Computed values

With r2SCAN+D4, we obtain for Mg2LiInS4 (space group I-42m) a reciprocal of the direction-averaged inverse hole effective mass of 0.688 m_0.

With HSE, we obtain for tetragonal Cu2GaAlSe4 (space group I-4, No. 82) (using the Cu2GaAlS4 cell parameters) a theoretical minimum direct band gap of 2.552 eV.

With GGA-PBEsol, we obtain for tetragonal K2CaCdP2 (space group P-4m2, No. 115) a Hill shear modulus of 17.87 GPa, a Young's modulus E in the Hill approximation of 44.94 GPa, an elastic stiffness c11 of 65.10 GPa, an elastic stiffness c12 of 14.41 GPa and an elastic stiffness c13 of 18.01 GPa.

Calculations on trigonal In3NAsSb (space group P3m1, No. 156) (under uniaxial strain of -1% in the [1-100] direction) with r²SCAN yield an a of 4.104 Å, a c of 10.51 Å, a density of 5.970 g/cm^3, a mean NN distance of 2.441 Å, a shortest In nearest-neighbour distance of 2.162 Å and a maximum first-shell bond length around indium of 2.744 Å.

Calculations on tetragonal La3RuZn2 (space group P4/mmm, No. 123) ((001) plane strained biaxially by -0.8%) with HISS yield a lowest zone-center optical phonon frequency (negative if imaginary) of 55.13 cm^-1.

Calculations on FeAsS (space group P21/c) (at 3 GPa) with GGA-PBEsol yield a Hill shear modulus of 135.6 GPa, a Young's modulus E in the Hill approximation of 324.8 GPa, a Poisson's ratio (Voigt–Reuss–Hill average) of 0.198, a vL (polycrystal) of 7.380 km/s and a transverse acoustic velocity vT in polycrystalline form of 4.530 km/s.

With PET-OMat-S (machine-learned potential), we obtain for monoclinic Mg2HfZrN4 (space group P2/m, No. 10) ((010) plane strained biaxially by +2.4%) a volume of 11.9 A^3/atom.

Calculations on Nb4Co (space group I4/m) (on the lattice of Nb4Rh) with GGA-PBEsol yield a lowest zone-center optical phonon frequency (negative if imaginary) of 118.1 cm^-1.

Calculations on orthorhombic Nb2Sn (space group Cmmm, No. 65) with GGA-PBEsol (remark: without LO-TO splitting) yield a maximum zone-center phonon frequency (no LO-TO splitting) of 248 cm^-1.

Calculations on B2 VFe with BLYP (remark: doubtful) yield an electronic DOS in a window of about ±0.2 eV centered on the Fermi energy of 1.171 states/eV per atom, an average Fermi velocity of 3.127 10⁵ m/s, a spin polarization near the Fermi level of 51.32 % and a largest on-site spin moment of 1.436 μB. Experimentally, VFe (Pm-3m) has an ordered moment of 1.14 μB (CsCl type, ordered, for Fe, approximate, derived from sublattice moments of 80% ordered sample).

With PET-OMat-S (machine-learned potential), we obtain for trigonal Pb2SnSTe2 (space group P3m1, No. 156) ((0001) plane strained biaxially by -0.8%) a volume of 31.6 A^3/atom.

Calculations on orthorhombic TaNi2Si2 (space group Fmmm, No. 69) with MACE-MPA-0 (machine-learned potential) yield a highest Γ-point phonon frequency of the simulation cell of 531.9 cm^-1.

Calculations on tetragonal MgAuZn2Se4 (space group I-42m, No. 121) (+2.4% biaxial (001) strain at constant perpendicular cell length) with r²SCAN yield a mean NN distance of 2.518 Å, a shortest Zn nearest-neighbour distance of 2.487 Å and a maximum first-shell bond length around zinc of 2.487 Å.

With r²SCAN, we obtain for monoclinic Th4SiGe3Se4 (space group C2/m, No. 12) an average bond length from Si to its 8 closest atoms of 2.968 Å and an average bond length from Ge to its 8 closest atoms of 2.975 Å.

With HSE, we obtain for tetragonal AgHg2GaS4 (space group I-42m, No. 121) an enthalpy of formation of -0.44 eV atom⁻¹.

Calculations on tetragonal V4RhAu3 (space group I4/mmm, No. 139) (using the Ta4RhAu3 cell parameters) with GGA-PBEsol yield a lowest zone-center optical phonon frequency (negative if imaginary) of -41.42 cm^-1.

Calculations on tetragonal Rb4OSe (space group P4/mmm, No. 123) with GGA-PBEsol (remark: doubtful: two programs disagree under PBEsol) yield an ε(0) of 14.0.

With DFT-LDA, we obtain for KAgC2 (space group P4/mmm) a lowest zone-center optical phonon frequency (negative if imaginary) of 68.27 cm^-1.

With GGA-PBEsol, we obtain for Fr2RbK3H6 (space group Cm) (remark: doubtful) an electron effective mass of 0.42 m_0.

With r2SCAN+rVV10, we obtain for rhombohedral Ga4PAsSb2 (space group R3m, No. 160) (under 1.5 GPa) a theoretical energy gap of 0.00 eV.

With GGA-PBEsol, we obtain for WNi3 (space group Pm-3n) a Poisson's ratio (Voigt–Reuss–Hill average) of 0.404.

Calculations on rhombohedral KCoTe2 (space group R3m, No. 160) with r²SCAN (remark: doubtful) yield a reciprocal of the direction-averaged inverse hole effective mass of 0.564 m_0.

Calculations on hexagonal Sc2SbSe (space group P-6m2, No. 187) with PET-MAD-S 1.6 (machine-learned potential) yield a bulk modulus K of 76 GPa.

With HSE, we obtain for Na2ScSbS4 (space group P2/m) a theoretical minimum direct band gap of 2.225 eV.

Calculations on rhombohedral perovskite PrAlO3 with GGA-PBEsol yield a volume of 10.5 A^3/atom. In experiments on it, the volume is 10.78 Å³/atom (diffraction).

With PET-OMat-S (machine-learned potential), we obtain for MgCdHg3S5 (space group R3m) a lowest zone-center optical phonon frequency (negative if imaginary) of 21.28 cm^-1, an average lattice thermal conductivity at 300 K of 1.750 W/(m·K), a lattice thermal conductivity κ⊥ (normal to c) at 300 K of 2.098 W/(m·K), a c-axis κ_lat at 300 K of 1.055 W/(m·K) and a directionally averaged lattice thermal conductivity at 300 K without isotope scattering of 1.771 W/(m·K).

With HSE03, we obtain for tetragonal Co2NiAl (space group P4/mmm, No. 123) (under uniaxial strain of -1% in the [110] direction) an electronic DOS in a window of about ±0.2 eV centered on the Fermi energy of 0.311 states/eV per atom, a spin polarization near the Fermi level of -1.83 %, a largest on-site spin moment of 1.988 μB, an elastic strain energy of 1.400 meV per atom and a σ (uniaxial, tension positive) of -3.822 GPa.

Calculations on tetragonal CaRuIrAs2 (space group I-4m2, No. 119) with HISS yield a theoretical energy gap of 0.00 eV.

With HSE, we obtain for trigonal Mg2Cd3HgS6 (space group P3m1, No. 156) a theoretical minimum direct band gap of 1.903 eV.

Calculations on Y2SiBr2 (space group R-3m) with rVV10 yield a lowest zone-center optical phonon frequency (negative if imaginary) of 74.42 cm^-1.

Calculations on tetragonal PbHg4Se2Te3 (space group I-4m2, No. 119) with r²SCAN (remark: doubtful: the gap is so narrow that the bands may be inverted) yield a reciprocal of the direction-averaged inverse hole effective mass of 0.095 m_0.

With HSE, we obtain for tetragonal MgZr2Rh (space group P4mm, No. 99) (under 3 GPa) a theoretical energy gap of 0.00 eV.